Task: estimate the hybrid DFT (HSE06) result for Pb₂NiPdLa₂ (P-6m2).
Answer: elastic constant C33 67.63 GPa, elastic constant C44 40.12 GPa, Poisson's ratio (Hill average) 0.319, longitudinal speed of sound in a polycrystal 3.376 km/s, transverse speed of sound in a polycrystal 1.741 km/s and elastic Debye temperature 198.7 K

Task: estimate the hybrid DFT (HSE06) result for Tl₂BaSe₂O₈ (R-3m).
Answer: density 5.970 g/cm³, mean distance to the nearest neighbour 1.903 Å, lattice constant a 5.929 Å, lattice constant c 22.80 Å and mean distance from the Ba site to its 6 nearest neighbours 2.767 Å

Q: What does DFT-PBEsol give for Co₆Ta₂B (Fm-3m) (spins ferromagnetic)?
A: The volume is 11.0 Å³/atom.

Q: What does DFT (r2SCAN) give for Ga₃Ni₄Mg (R-3m)?
A: The density of states within about 0.2 eV of the Fermi level is 0.426 states/eV per atom.

Task: estimate the G0W0+BSE result for 2H delafossite AlCuO₂ (+2.4% uniaxial strain along [11-20]) (remark: doubtful: the reference from which the result counts may be unsound).
Answer: binding energy of the lowest direct exciton 0.593 eV

Task: estimate the MS-B86bl result for IrLaSbO₆ (P312).
Answer: net magnetic moment 0.11 μB/atom

Q: What does SG4 give for In₄Al₂La₃ (C2/m) (remark: doubtful: it includes the strain energy of another functional's geometry)?
A: The formation energy is -0.52 eV/atom.

Q: What does optPBE-vdW give for YGe₂ (P6/mmm)?
A: The formation energy is -0.49 eV/atom.

When YAl3B4O12 (huntite type, R32) at ambient pressure is measured, the density is 3.72 g/cm³ (single crystal). When YAl3B4O12 (huntite, R32) at ambient pressure is measured, a = 9.288, c = 7.226 Å.
Task: estimate the hybrid DFT (HSE06) result for YAB (YAl3B4O12) (R32) (at 4 GPa).
Answer: lattice constant a 9.234 Å, lattice constant c 7.150 Å, density 3.822 g/cm³, mean distance to the nearest neighbour 1.486 Å, shortest distance from B to its first shell of neighbours 1.361 Å and longest distance from B to its first shell of neighbours 1.375 Å

In experiments on Ge (Fd-3m), the volume is 22.63 Å³/atom (298 K, diffraction).
Task: estimate the CHGNet 0.3.0 (machine-learned potential) result for lonsdaleite Ge.
Answer: volume 23.9 Å³/atom

Task: estimate the r²SCAN0 result for Ga4AlAs3Sb2 (Imm2) (+1.5% biaxial strain in the (100) plane).
Answer: theoretical smallest direct gap 1.482 eV

Q: What does DFT (LDA) give for W2CrMo (P4/mmm)?
A: The density of states within about 0.2 eV of the Fermi level is 0.580 states/eV per atom and the mean Fermi velocity is 5.203 10⁵ m/s.

Q: What does DFT (r2SCAN) give for Hf12Te3S (P1)?
A: The longest distance from Hf to its first shell of neighbours is 3.581 Å.

Task: estimate the TASK result for SnCuSb (F-43m).
Answer: theoretical band gap 0.00 eV

Q: What does SevenNet-0 (machine-learned potential) give for SnPb₂S₃ (Immm) (started as Immm)?
A: The volume is 26.4 Å³/atom.

Task: estimate the DFT (r2SCAN) result for IrY₃ (Cmcm) (at 6 GPa).
Answer: volume 24.9 Å³/atom

Task: estimate the DFT (r2SCAN) result for MnCoY₂CSi₂ (Cm) (-2% uniaxial strain along [001]).
Answer: longest distance from Co to its first shell of neighbours 1.826 Å and mean transverse strain 0.508 %

Q: What does DFT-PBEsol give for InGaO₃ (R3m)?
A: The lowest optical phonon at the zone centre (negative if imaginary) is 88.11 cm⁻¹.

Task: estimate the hybrid DFT (HSE06) result for Sc₄N₂Te₃ (Pnma).
Answer: volume 22.5 Å³/atom

Task: estimate the DFT (r2SCAN) result for LuAgS₂ (R-3m).
Answer: volume 20.7 Å³/atom

Q: What does DFT (r2SCAN) give for Bi₂KRbP₂O (I4mm)?
A: The density is 5.340 g/cm³, the mean distance to the nearest neighbour is 2.742 Å, the lattice constant a is 4.813 Å, the lattice constant c is 16.66 Å and the mean distance from the Bi site to its 2 nearest neighbours is 2.407 Å.

Task: estimate the hybrid DFT (HSE06) result for CuPN2 (I-42d) (-0.8% uniaxial strain along [001]).
Answer: mean transverse strain 0.307 %

Q: What does DFT-PBEsol give for OsBaF₆ (R-3m)?
A: The formation energy is -2.52 eV/atom.

Task: estimate the DFT-PBEsol result for Ni₃PdZr₃As₄ (Pm).
Answer: formation energy -0.86 eV/atom

Task: estimate the optB88-vdW result for LiVTe2 (P63/mmc).
Answer: theoretical smallest direct gap 0.469 eV

Q: What does HSE06+D3 give for C₅H₄P₂O₃Se₂ (P-1) (at 2 GPa)?
A: The volume is 13.4 Å³/atom.

Task: estimate the PET-MAD-S 1.6 (machine-learned potential) result for Ga₃LiCa (I-4m2).
Answer: volume 19.4 Å³/atom

Q: What does DFT-PBEsol give for Pt₅Pd₃Nb (Imm2)?
A: The theoretical band gap is 0.00 eV.

Task: estimate the MACE-MPA-0 (machine-learned potential) result for Ta2CuCo3Ni2 (Cmmm).
Answer: formation energy -0.22 eV/atom

Q: What does DFT (r2SCAN) give for TiHf₂GeO₈ (Cmmm)?
A: The formation energy is -3.19 eV/atom.

Task: estimate the DFT-PBEsol result for Ag₃Ba₂Se₂Te₂ (I4/mmm).
Answer: density of states within about 0.2 eV of the Fermi level 0.135 states/eV per atom

Q: What does Stillinger-Weber (force field) give for ZnHg₅S₃Se₃ (P3m1)?
A: The volume is 25.7 Å³/atom.